First-principles data

crystal, symmetry, case, theory, average volume per atom [Å³ per atom], expt.
CrFeRu2Ta2, C2/m, -, PBEsol, 14.0, -
Al4AsP3S8Se8, C2, -, r2SCAN, 25.1, -
Ge7Si2Sn7, P3m1, "(10-10) biaxial strain, ε = -1%", r2SCAN, 27.2, -
ZrTi5C4, P3m1, -, MS1, 12.9, -
KLaO6Zr2, C2/m, -, SevenNet-l3i5+D3(BJ) (machine-learned potential), 19.0, -
BiHf4Pt4Sb3, Fmm2, -, rVV10, 24.1, -
BIn3P4, Imm2, -, PET-MAD-S 1.6 (machine-learned potential), 22.8, -
AlB3As4, R3m, -, MACE-MPA-0 (machine-learned potential), 15.8, -
HfSSe5Sn2, P3m1, +0.75% [1-100] uniaxial strain, r²SCAN+D3(BJ), 25.5, -
C10H22MgN4O16P4, P-1, at p = 2 GPa, PET-OMAD-S+D3(BJ) (machine-learned potential), 8.3, "C10H22MgN4O16P4 (P-1) at ambient pressure: volume 9.42 Å³/atom (294 K, diffraction)"
CoPtRuV, Pmmm, -, AM05, 12.6, -
AgAlMo8Nb4Ti2, C2/m, -1.6% [100] uniaxial strain, MACE-MPA-0 (machine-learned potential), 16.5, -